At the r²SCAN+U level, Be3MnO4 in P21 shows a ρ of 3.69 g/cm3.
According to r²SCAN+rVV10, K2ReF6 in P-3m1 has an average volume per atom of 14 A^3/atom. Measurements on it find a volume of 15.34 Å³/atom (diffraction).
At the r²SCAN+rVV10 level, CsKTa2Se6 in Cm shows a N(EF) of 0.041 per eV per atom.
According to r2SCAN, Ag5Ni2Sb2O10 in C2/m has a magnetic moment per atom of 0.0 μB/atom.
According to HSE06, tetragonal zircon BiVO4 has a calculated min. direct gap of 3.67 eV.
According to r2SCAN, KAu2Zn2 in P-3m1 has a ρ of 7.38 g/cm3, a cohesive energy of 2.26 eV per atom and a N(EF) of 0.31 per eV per atom.
According to r²SCAN+rVV10, RbCdHfF7 in Cmcm has a ρ of 5.37 g/cm3 and a cohesive energy of 4.98 eV per atom.
According to r2SCAN, cubic Laves phase CaAl2 has an average volume per atom of 21 A^3/atom. Measurements on CaAl2 (Fd-3m) find a volume of 21.49 Å³/atom (diffraction).
According to PBE, RhSnS in P2_1/c has a formation energy per atom of -0.5 eV per atom.
According to r2SCAN, kotulskite (PdTe) has a bulk modulus K of 105 GPa.
At the r²SCANh level, Li5CuO4 in C2/m shows a formation energy per atom of -1.7 eV per atom.
At the r²SCAN+D4 level, S8O in Cm shows a ρ of 1.98 g/cm3 and a formation energy ΔEcp relative to the most competing phases of 74 meV atom⁻¹. When S8O (Pca21) is measured, the density is 2.13 g/cm³.
At the r²SCAN+U level, K2LiCrF6 in Fm-3m shows an average volume per atom of 13 A^3/atom.
At the r2SCAN level, Sr8Mn2As2O7 in R-3m shows an average volume per atom of 19 A^3/atom.
At the r2SCAN level, Ba3Au in P6_3/mcm (species: InSb) shows a relative mass taken up as InSb in the first step of 9.2 %.
According to PBE, NaZrSiN3 in Cmcm has an average volume per atom of 14 A^3/atom.